1. Ru3OsP2O10 (C2/m): r2SCAN meta-GGA atomic volume 11.5 Å³ per atom
2. rubidium manganese tribromide (P63/mmc): SOGGA (remark: not the ground state) atomic volume 29.9 Å³ per atom; vs measured: volume = 31.55 Å³/atom (diffraction)
3. CoNi2Cu4 (Immm): MACE-MPA-0 (machine-learned potential) atomic volume 11.5 Å³ per atom
4. barium lanthanum nitride Ba2LaN2 (C2/m): vdW-DF2 atomic volume 29.1 Å³ per atom
5. KRbZrCl4Br2 (I-4): DFT (PBEsol) atomic volume 30.1 Å³ per atom
6. magnesium vanadium aluminum carbide MgV4AlC2 (P-6m2): DFT (PBEsol) atomic volume 12.3 Å³ per atom
7. GaAl3N2As2 (P1): DFT (PBEsol) atomic volume 15.6 Å³ per atom
8. Fe3Co2Pt intermetallic (P-3m1): SevenNet-l3i5 (machine-learned potential) atomic volume 12.1 Å³ per atom
9. Ga2SeS (R3m): SevenNet-0+D3(BJ) (machine-learned potential) atomic volume 23.1 Å³ per atom
10. SbTaO4 (Cmc21): r2SCAN meta-GGA atomic volume 13.8 Å³ per atom; vs measured: SbTaO4 (Pnna): volume = 13.37 Å³/atom (diffraction)
11. Ag4Ga3 intermetallic (Cm): HSE06 hybrid DFT atomic volume 17.5 Å³ per atom
12. Ca6SSe3Te2 (C2/m): SevenNet-0 (machine-learned potential) atomic volume 28.3 Å³ per atom